Computed values

rVV10 gives Hf3VS4Se4 (space group Pm) a mean atomic volume of 23.0 Å³/atom.

GGA-PBEsol predicts that Ca5NbO6 (space group C2/m) has a mean atomic volume of 12.7 Å³/atom.

SevenNet-l3i5 (machine-learned potential) predicts that KNaTlPO₄ (space group I-4) has a mean atomic volume of 16.7 Å³/atom.

BEEF-vdW predicts that AlSiO₃ (space group P-31m) has a mean atomic volume of 11.0 Å³/atom.

rigid-ion Morse (force field) predicts that Sc₂Ge₂O₇ (scandium pyrogermanate) (space group P2₁/c) has a mean atomic volume of 12.5 Å³/atom.

PET-OMAD-S (machine-learned potential) predicts that TaTi₃Mo₂Pt₂ (space group I4mm) has a mean atomic volume of 15.6 Å³/atom.

HSE gives KAgF₆ (space group R-3m) a mean atomic volume of 15.8 Å³/atom.

GGA-PBEsol gives Ir₃Zn (space group P-6m2) a mean atomic volume of 13.9 Å³/atom.

SevenNet-0 (machine-learned potential) gives K₂IrO₄ (space group C2/m) a mean atomic volume of 15.3 Å³/atom.

r²SCAN gives IrCo₅ (space group P-62m) a mean atomic volume of 11.4 Å³/atom.

r²SCAN gives YAuIn (space group P-62m) a mean atomic volume of 22.8 Å³/atom. Measurements on YAuIn (P-62m) find a volume of 22.24 Å³/atom (diffraction).

r²SCAN gives CsTlTeSe₂ (space group C2/m) a mean atomic volume of 37.2 Å³/atom.